First-principles data

In the lab, NiGa2O4 (alloy, Fd-3m) shows a thermal conductivity of 4 W/(m K) (film, 40 nm, 295 K, time-domain thermoreflectance). Calculations on inverse spinel NiGa2O4 (space group Imma) with Boltzmann equation in r2SCAN+U (remark: without scattering by spins) yield a r2SCAN+U anisotropy ratio (max/min) of the lattice thermal conductivity at 300 K of 1, a smallest principal value of the r2SCAN+U lattice thermal conductivity tensor at 300 K of 35.39 W m⁻¹ K⁻¹ and an average lattice thermal conductivity at 300 K from the Boltzmann transport equation with r2SCAN+U of 35.99 W m⁻¹ K⁻¹.

With Boltzmann equation in r2SCAN+U, we obtain for tetragonal TaVO4 (tantalum vanadium oxide) (space group I4_1md) (remark: without scattering by spins) a r2SCAN+U anisotropy ratio (max/min) of the lattice thermal conductivity at 300 K of 1, a smallest principal value of the r2SCAN+U lattice thermal conductivity tensor at 300 K of 10.98 W m⁻¹ K⁻¹ and an average lattice thermal conductivity at 300 K from the Boltzmann transport equation with r2SCAN+U of 11.34 W m⁻¹ K⁻¹.

With Boltzmann equation in r2SCAN+U, we obtain for SrCuO2 (space group Cmcm) (remark: without scattering by spins) a r2SCAN+U anisotropy ratio (max/min) of the lattice thermal conductivity at 300 K of 2.1, a smallest principal value of the r2SCAN+U lattice thermal conductivity tensor at 300 K of 5.24 W m⁻¹ K⁻¹ and an average lattice thermal conductivity at 300 K from the Boltzmann transport equation with r2SCAN+U of 7.62 W m⁻¹ K⁻¹.

Calculations on KFePtO4 (space group P-1) with Boltzmann equation in r2SCAN+U (remark: without scattering by spins) yield a r2SCAN+U anisotropy ratio (max/min) of the lattice thermal conductivity at 300 K of 4.2, a smallest principal value of the r2SCAN+U lattice thermal conductivity tensor at 300 K of 2.34 W m⁻¹ K⁻¹ and an average lattice thermal conductivity at 300 K from the Boltzmann transport equation with r2SCAN+U of 6.57 W m⁻¹ K⁻¹.